Calculated properties

| Crystal | Space group | Case | measured | Functional | Remark | Result |
|---|---|---|---|---|---|---|
| HgSe (mercury selenide) | No. 154 | uniaxial ε_[1-100] = +2.4%, ε⊥ = 0 | unstrained HgSe (zinc blende, F-43m): hole mass = 0.78 m_e | DFT-r2SCAN | doubtful: two programs disagree under PBEsol | harmonic mean of the directional hole effective masses 1.069 m0 |
| L10 iron platinum | No. 123 | - | net moment = 1.7 μB/atom | DFT-PBEsol | - | magnetic moment per atom 1.60 Bohr magnetons per atom |
| Ga4Sb3N | Pm-3m | - | - | DFT-PBEsol | - | V/N 20.6 Å³ per atom |
| Pb2S3Sn | No. 59 | - | - | GW (G₀W₀@r2SCAN) | - | calculated E_gap 1.21 eV |
| Hf2Se7TeZr2 | No. 6 | - | - | r2SCAN+D3(BJ) | - | V/N 26.1 Å³ per atom |
| AlAs4GaIn8P6 | No. 5 | - | - | DFT-PBEsol | - | harmonic mean of the directional hole effective masses 0.080 m0 |
| Al2MnO6Ti | No. 146 | -0.5% (0001) biaxial strain | - | r2SCAN+rVV10 | not the ground state | largest atomic spin magnetic moment 4.193 μB; strain energy per atom 0.748 meV/atom; average in-plane stress (σxx + σyy)/2 (tensile > 0) -2.552 GPa |
| CrOCl (chromium(III) oxychloride) | - | two-dimensional (2D) nanosheet, uniaxial strain of -1% in the sheet plane, transverse to the shortest primitive vector | - | DFT-PBEsol | - | largest atomic spin magnetic moment 2.373 μB; strain energy per atom 1.253 meV/atom; uniaxial membrane stress (negative in compression) -1.926 N/m |